* ordered Zr$_{0.75}$Ti$_{0.25}$O$_2$ in I$\bar{4}$2m, $\mathrm{Nb_{Zr}}$ (8-fold site), 1 in every 12 substituted: r²SCAN substitution energy 3.31 eV
* β-germanium nitride in P6$_3$/m, $\mathrm{H_{i}}$ (q = 0), 28-atom supercell, N-rich conditions: PET-OMat-S+D3(BJ) (machine-learned potential) formation energy 0.51 eV
* gallium phosphide, $\mathrm{Se_{P}}$, 1 in every 16 substituted: GGA-PBEsol lattice constant a 5.454 Å, mean distance from the doped site to its 4 nearest neighbours 2.521 Å, change in volume per atom 1.153 %
* Ga$_3$InS$_2$Se$_2$ in P3m1, $\mathrm{Sn_{In}}$, 1 in every 4 substituted: r2SCAN+rVV10 calculated widest gap near the Fermi level 0.718 eV, calculated gap between filled and empty levels 0.000 eV
* T′-lanthanum cuprate, (100) slab, 9.9 Å thick: optB88-vdW density of states within about 0.2 eV of the Fermi level 0.156 states/eV per atom
* WMoGeSi3 in Amm2: GGA-PBE shear modulus (Hill average) 172.1 GPa, Young's modulus (Hill average) 401.2 GPa
* ordered W$_{0.5}$Mo$_{0.5}$ in Cmmm, (100) slab, 9.5 Å thick: GGA-PBE work function 4.02 eV
* F$_8$PdPt in C2, (100) slab, 6.7 Å thick: GGA-PBE surface energy 0.36 J/m²
* MoSeTe in P6$_3$mc, nanosheet, 1-layer: rSCAN (remark: doubtful) electron affinity 3.48 eV
* GeSiW in C2/m: GGA-PBE density of states within about 0.4 eV of the Fermi level 0.190 states/eV per atom
* NbSe$_3$TeW in P3m1, $\mathrm{Bi_{Te}}$, 25% Bi doping: rVV10 density of states within about 0.4 eV of the Fermi level 0.398 states/eV per atom
* 3R-tungsten disulfide, nanosheet, 2 layers thick: HSE06@PBE (remark: doubtful: the step to a band edge, which was taken from another method's bands, may not hold here) calculated band gap 2.01 eV; vs measured: WS2 (R3m): band gap 2.38 eV (nanostructure, 1 layer, 295 K, scanning tunnelling spectroscopy)
* trigonal cesium antimony chloride in P321, $\mathrm{As_{Sb}}$, 1 in every 4 substituted: DFT-LDA calculated widest gap near the Fermi level 2.040 eV, calculated gap between filled and empty levels 2.040 eV; vs measured: undoped Cs3Sb2Cl9 (P321): optical gap 2.86 eV (single crystal, 295 K, UV-vis absorption edge)
* cobalt monoboride in Pnma, (001) slab, 7.8 Å thick: vdW-DF-cx (remark: doubtful: it includes the strain energy of another functional's geometry) surface energy 3.90 J/m²
* CdZnAl3GaO8 in R3m: MACE-MPA-0 (machine-learned potential) volume 10.5 Å³ per atom
* AlGeHPb in P3m1: r²SCAN lattice constant a 4.198 Å, density 6.602 g/cm³, mean distance to the nearest neighbour 2.110 Å, mean distance from Pb to its 3 nearest neighbours 2.546 Å
* Bi2Te3 in R-3m, sheet, 2 layers: DFT-LDA ionization energy 5.17 eV; vs measured: Bi2Te3 (R-3m): ionisation energy 5.3 eV (photoemission threshold)
* C15b AuBe$_5$: PW91 density of states within about 0.4 eV of the Fermi level 0.150 states/eV per atom
* HgMg$_3$O$_6$Zn$_2$ in P1: GGA-PBEsol calculated band gap 0.77 eV
* aluminum antimonide in P3m1, biaxially strained by +2.25% in the (0001) plane: DFT-LDA lattice constant a 4.418 Å, lattice constant c 7.041 Å
* Si$_5$Sn in P$\bar{3}$m1: GGA-PBEsol density of states within about 0.4 eV of the Fermi level 0.102 states/eV per atom
* C$_6$Si$_2$TiW$_3$ in P31m: DFT-LDA (remark: doubtful: it includes the strain energy of another functional's geometry) energy of mixing from WSiC2 and WTiC2 in the P3m1 structure 244.8 meV/atom
* MoSe$_3$TeW in P3m1, $\mathrm{H_{i}}$ (q = 0), supercell of 24 atoms: PBE+D3(BJ) (remark: doubtful) net spin moment of the cell 0.198 μB, largest spin moment on one atom 0.039 μB
* MgMnO$_3$ ilmenite: PBE+U largest spin moment on one atom 3.046 μB; vs measured: ordered moment 2.527 μB (for Mn, 3 K, powder neutron diffraction)